At the PET-OMat-S (machine-learned potential) level, Ag2GaLuS4 in I-4 (remark: without LO-TO splitting) shows a top zone-centre optical mode of 334 cm^-1.
According to DFT-LDA, Si2Y in I4/mmm (remark: without LO-TO splitting) has a top zone-centre optical mode of 498 cm^-1.
According to PET-OMat-S (machine-learned potential), CuLa2 in R-3m (remark: without LO-TO splitting) has a top zone-centre optical mode of 137 cm^-1.
According to HSE, Au2SnSb in R-3m (+1.5% biaxial strain in the (11-20) plane) (remark: without LO-TO splitting) has a top zone-centre optical mode of 120 cm^-1.
At the GGA-PBEsol level, GaIn2N4Y in Pmm2 (remark: without LO-TO splitting) shows a top zone-centre optical mode of 631 cm^-1.
According to r²SCAN, Cs2GaH4In in Amm2 (remark: without LO-TO splitting) has a top zone-centre optical mode of 1591 cm^-1.
At the HSE level, ζ′-Au5Sn (remark: without LO-TO splitting) shows a top zone-centre optical mode of 131 cm^-1.
At the GGA-PBEsol level, Co5Cu in P-62m (remark: without LO-TO splitting) shows a top zone-centre optical mode of 300 cm^-1.
At the r2SCAN+D3(BJ)-ATM level, bridgmanite (MgO3Si) (remark: without LO-TO splitting) shows a top zone-centre optical mode of 869 cm^-1. Experimentally, MgO3Si (R-3) has a highest zone-centre phonon of 802 cm⁻¹ (powder, 293 K, Raman spectroscopy).
According to MACE-MPA-0 (machine-learned potential), Y2BiO2 in I4/mmm (remark: without LO-TO splitting) has a top zone-centre optical mode of 500 cm^-1.
At the r²SCAN level, SrLaAu2P2 in P-3m1 (remark: without LO-TO splitting) shows a top zone-centre optical mode of 243 cm^-1.
According to PET-OMAD-S (machine-learned potential), SrVNO2 in Ima2 (on the lattice of SrNbNO2) (remark: without LO-TO splitting) has a top zone-centre optical mode of 896 cm^-1.